Computed values

LDA gives CdZnPb2Bi4 (I-4) a second-order elastic constant C<sub>33</sub> of 53.36 GPa, a second-order elastic constant C<sub>44</sub> of 17.98 GPa, a ν<sub>VRH</sub> of 0.348, a speed of sound (longitudinal, polycrystalline) of 2.636 km s⁻¹, a transverse acoustic velocity v<sub>T</sub> in polycrystalline form of 1.272 km s⁻¹ and a Debye temperature from elastic constants of 129.8 K.
PBEsol+SOC predicts that NaInH4 (Cmcm) (remark: doubtful: it includes the strain energy of another functional's geometry) has a formation enthalpy of 0.02 eV/atom.
vdW-DF-cx gives CoSiV (P6<sub>3</sub>mc, #186) (remark: doubtful: it includes the strain energy of another functional's geometry) a formation enthalpy of -0.55 eV/atom.
SevenNet-0+D3(BJ) (machine-learned potential) predicts that Al4CO4 (Cmc21) has a V/N of 12.5 Å^3/atom. In the lab, it shows a volume of 12.46 Å³/atom (diffraction).